Simulation summary

Q: What does PBE give for monoclinic HfW<sub>2</sub>TiO<sub>8</sub> [P2/m] (remark: doubtful: it includes the strain energy of another functional's geometry)?
A: The ΔH<sub>f</sub> is -2.50 eV per atom.

Task: estimate the PBE+D3(BJ) result for hexagonal InB<sub>2</sub>As<sub>3</sub> [P-6m2] (under 1 GPa).
Answer: length of lattice vector a 3.400 Å, lattice parameter c 21.47 Å, theoretical density 5.581 g/cm3, mean NN distance 2.166 Å, minimum distance from As to its nearest neighbors 1.963 Å and largest As–ligand distance in the first coordination shell 2.716 Å

Q: What does PBE+D3(BJ) give for monoclinic ZrPtP<sub>2</sub>F<sub>2</sub> [Pm]?
A: The average first-shell bond length around the F site is 2.065 Å.

Task: estimate the r2SCAN result for tetragonal ScGaAl<sub>2</sub>P<sub>4</sub> [P4/mmm] (biaxially strained by +2% in the (001) plane).
Answer: length of lattice vector a 3.715 Å, lattice parameter c 10.14 Å, theoretical density 3.470 g/cm3, mean NN distance 2.504 Å, minimum distance from Sc to its nearest neighbors 2.627 Å and largest Sc–ligand distance in the first coordination shell 2.636 Å

Q: What does PBEsol give for wurtzite AlSb [P63mc]?
A: The bulk modulus B<sub>0</sub> is 54 GPa.
In experiments on AlSb (F-43m), the bulk modulus is 56 GPa.

Q: What does CHGNet 0.3.0 (machine-learned potential) give for ScPb2TaO6 [Pmm2] (+2% biaxial strain in the (001) plane)?
A: The V/N is 14.4 A^3/atom.

Q: What does PW91 give for 1T-VTe<sub>2</sub>?
A: The magnetization M is 0.21 μ_B/atom.

Task: estimate the PET-OMAD-S (machine-learned potential) result for MnP-type PdSi [Pnma] (+1.5% biaxial strain in the (001) plane, other dimensions held).
Answer: elastic strain energy 6.576 meV/atom and direction-averaged in-plane stress σ<sub>ip</sub> (positive for tension) 4.577 GPa

Q: What does MACE-MPA-0 (machine-learned potential) give for tetragonal PaCl<sub>4</sub> [I4<sub>1</sub>/amd] (with the lattice vectors of PaBr<sub>4</sub>) (remark: without LO-TO splitting)?
A: The highest Γ-point phonon frequency is 254 cm-1.

Task: estimate the LDA result for tetragonal NaLaVO<sub>4</sub> [I4mm] (spin-restricted) (remark: doubtful).
Answer: D(E) averaged from about 0.4 eV below to about 0.4 eV above E<sub>F</sub> 0.461 states/eV per atom

Task: estimate the PBE result for orthorhombic HfSiO<sub>4</sub> [Cmmm] (+2.4% equibiaxial strain in (001), other strain components zero) (remark: without LO-TO splitting).
Answer: highest Γ-point phonon frequency 769 cm-1
In the lab, unstrained HfSiO4 (I41/amd) shows a highest zone-centre phonon of 1022 cm⁻¹ (powder, Raman spectroscopy).

Task: estimate the PBEsol result for hexagonal Mo<sub>3</sub>TlTe<sub>3</sub> [P6<sub>3</sub>/m] (under uniaxial strain of -1.6% in the [0001] direction).
Answer: avg. transverse strain ε<sub>T</sub> 0.605 %

Q: What does PBE give for Li7Pb2 [Cmmm] (+1.5% uniaxial strain along [100])?
A: The V/N is 18.8 A^3/atom.
Measurements on unstrained Li7Pb2 (P-3m1) find a volume of 18.66 Å³/atom (diffraction).

Task: estimate the HSE06@PBE result for Ba2YNbO6 [Fm-3m] (+1.5% uniaxial strain along [111], other dimensions held).
Answer: calculated lowest direct band-gap energy E<sub>dir</sub> 4.762 eV
Measurements on unstrained Ba2YNbO6 (Fm-3m) find a band gap of 3.8 eV (powder, diffuse reflectance).

Q: What does PBE give for orthorhombic TiSi [Cmmm] (+1.12% shear deformation between [010] and [001])?
A: The D(E) averaged from about 0.2 eV below to about 0.2 eV above E<sub>F</sub> is 0.562 states/eV per atom and the average electron speed at the Fermi level is 4.448 10⁵ m/s.

Task: estimate the optB88-vdW result for rhombohedral SiSn [R-3m].
Answer: speed of sound (shear waves, polycrystal) 2.395 km/s and elastic-constant Debye temperature T<sub>D</sub> 260.6 K

Q: What does PBE give for Rb3NbO8 [I-42m] (-1.5% biaxial strain in the (100) plane, other dimensions held) (remark: doubtful)?
A: The direction-averaged hole mass m<sub>h</sub> (harmonic mean) is 4.413 m_e.

Task: estimate the PW91 result for rhombohedral ScZnInO<sub>4</sub> [R3m].
Answer: calculated lowest direct band-gap energy E<sub>dir</sub> 1.579 eV

Q: What does RPBE give for tetragonal Pb<sub>2</sub>HfTiO<sub>6</sub> [I4mm] (biaxially strained by -2% in the (100) plane)?
A: The CBM effective mass is 0.47 m_e.

Q: What does r2SCAN give for sylvite (KCl)?
A: The direction-averaged hole mass m<sub>h</sub> (harmonic mean) is 1.742 m_e and the melting temperature is 957.9 K.
When it is measured, the melting point is 771 °C (sylvite).

Q: What does SevenNet-0 (machine-learned potential) give for monoclinic PdNiGeSi [Pm]?
A: The V/N is 14.3 A^3/atom.

Q: What does SCAN give for orthorhombic GaBNSb [Pmm2] (under 6 GPa)?
A: The D(E) averaged from about 0.2 eV below to about 0.2 eV above E<sub>F</sub> is 0.236 states/eV per atom.

Q: What does PET-MAD-S 1.6 (machine-learned potential) give for orthorhombic Ni<sub>2</sub>InSb [Pmn2<sub>1</sub>] (under uniaxial strain of -3% in the [010] direction)?
A: The V/N is 16.3 A^3/atom.

Task: estimate the PBE result for cubic Ba<sub>2</sub>ZrRuO<sub>6</sub> [Fm-3m].
Answer: ΔH<sub>f</sub> -2.55 eV per atom

Task: estimate the LDA result for CoAg [P3m1] (spins ferromagnetic).
Answer: magnetization M 0.81 μ_B/atom

Task: estimate the PBE0 result for trigonal W<sub>4</sub>S<sub>5</sub>Se<sub>3</sub> [P3m1] (biaxially strained by -3% in the (0001) plane).
Answer: calculated electronic band gap 1.74 eV

Task: estimate the r2SCAN result for hexagonal Lu<sub>8</sub>Te [P-62m] (-3% strain along [11-20], no Poisson relaxation).
Answer: D(E) averaged from about 0.2 eV below to about 0.2 eV above E<sub>F</sub> 0.836 states/eV per atom, elastic strain energy 8.484 meV/atom and uniaxial stress (tension positive) -3.263 GPa

Q: What does PBEsol give for Ba2ZrTiO6 [P4/mmm] (+1.2% shear strain between [100] and [001]) (remark: doubtful)?
A: The direction-averaged hole mass m<sub>h</sub> (harmonic mean) is 1.234 m_e.

Task: estimate the r2SCAN result for orthorhombic NiCu<sub>2</sub> [Immm] (remark: doubtful: it includes the strain energy of another functional's geometry).
Answer: ΔH<sub>f</sub> 0.04 eV per atom

Q: What does PBEsol give for orthorhombic GeSc<sub>2</sub>Se<sub>2</sub>Te<sub>2</sub> [Imm2] (under uniaxial strain of -0.5% in the [010] direction)?
A: The elastic strain energy is 0.367 meV/atom and the uniaxial stress (tension positive) is -0.770 GPa.

Q: What does PET-OMAD-S (machine-learned potential) give for SiGe7 [P-43m]?
A: The lowest optical-branch frequency at the BZ center (negative for an imaginary mode) is 72.54 cm-1.

Task: estimate the PET-OMat-S (machine-learned potential) result for 27R-SiC (biaxially strained by +1% in the (0001) plane).
Answer: elastic strain energy 3.704 meV/atom and direction-averaged in-plane stress σ<sub>ip</sub> (positive for tension) 5.523 GPa